magnesium cadmium selenide (MgCd2Se3) (Cmc21); DD-r2SCANH with spin-orbit coupling; difference between the lowest direct and fundamental band gaps (E_dir − E_g) in DD-r2SCANH 0.00 eV
InPS4 (I-4); r2SCAN+rVV10; net spin moment 0.00 μB per atom
eta-Zn2Mg; RPBE; RPBE-calculated adsorption energy E_ads for OH -1.33 eV; Cl adsorption energy (RPBE) -1.76 eV; E_ads(Cl) − E_ads(OH) (RPBE) -0.433 eV
Sm2Pd5Cu5 (Pmmm); r2SCAN; volume per atom 16.3 A^3/atom
Ti5Os (Cmmm), (010) surface; r2SCAN; WF 4.34 eV
Y-Ga compound YGa3 (P63/mmc); r2SCAN+rVV10; shear modulus μ 48 GPa; Young's modulus 120 GPa
TaSn7Ag16Te8S16 (P1); r2SCAN+rVV10; mass density 5.67 g/cm3; energy above the convex hull of competing phases 97 meV atom⁻¹; cohesive energy per atom 3.43 eV atom⁻¹; DOS at the Fermi level 0.00 per eV per atom
LiSb3O8(101) surface (P21/c); r2SCAN; surface energy 1.49 J/m²
C4H4O3N2 (P212121); r2SCAN+rVV10; volume per atom 9.3 A^3/atom [experiment: volume = 9.99 Å³/atom (168 K, diffraction)]
Zr3GeSi(110) surface (Cmmm); r2SCAN; WF 3.69 eV
monoclinic lithium metavanadate (C2/c); an optimally tuned hybrid; calculated electronic band gap 5.41 eV [experiment: band gap = 3.1 eV (powder, 295 K, diffuse reflectance)]
scheelite-type yttrium arsenate, ion: H, by: interstitial, directions: 3; a learned potential (on structures that it relaxed and DFT didn't); MLIP hydrogen interstitial migration energy for three-dimensional diffusion 0.541 eV
iron zirconium nitride (FeZr23N12) (Pmm2); r2SCAN; volume per atom 15.9 A^3/atom
BaZn2O3 (Immm); r2SCAN; net spin moment 0.00 μB per atom
Pt-Ag-Bi compound PtAgBi2 (P-3m1); r2SCAN+rVV10 (remark: with most of the surface rearranged); elongation of the equilibrium crystal shape 1.03; flatness of the Wulff polyhedron 1; Wulff area fraction of the main facet family 19 %; ⟨γ⟩_Wulff 0.866 J/m²; formation energy of a 5-nanometer particle 0.023 eV atom⁻¹; sphericity Ψ of the equilibrium particle shape 0.96
calcium magnesium cadmium telluride (CaMg12Cd3Te16) (I-43m); HSEsol; volume per atom 33.8 A^3/atom
Mn-Co-Ga compound Mn3Co4Ga (I4/mmm), (112) facet; r2SCAN; WF 4.10 eV
bismuth sulfide (Bi5S7) (C2/m), (001) facet; r2SCAN+rVV10; surface energy 0.33 J/m²
silver niobium oxide (AgNbO3) (Cmcm); HSE06; calculated minimum direct band gap 2.42 eV [experiment: AgNbO3 (Pbcm): band gap = 2.8 eV (polycrystal, UV-vis absorption)]
praseodymium manganese germanide (PrMnGe) (P4/nmm), (103) facet; r2SCAN; WF 3.20 eV
PZO (PbZrO3) (Pbam), Cu_{Pb}; the study of a defect (r2SCAN, against HSE06's band edges); defect formation enthalpy at mid-gap E_F under the growth conditions most favourable to the defect 1.05 eV
Al2Si2O7 (C2/c); r2SCAN (remark: without LO-TO splitting); highest phonon wavenumber at q = 0 (without LO–TO splitting) 1130 cm-1
manganese vanadium oxide (MnV2O5) (Cmcm), (010) facet; r2SCAN+U; energy of adsorption of H2O at a metal or metalloid ion site -0.96 eV; energy of adsorption of NH3 at a metal or metalloid ion site -1.11 eV; adsorption energy difference (H2O minus NH3) at a metal or metalloid cation site 0.15 eV
ZnMnO5As (Pnma); r2SCAN+U; enthalpy of formation -1.70 eV atom⁻¹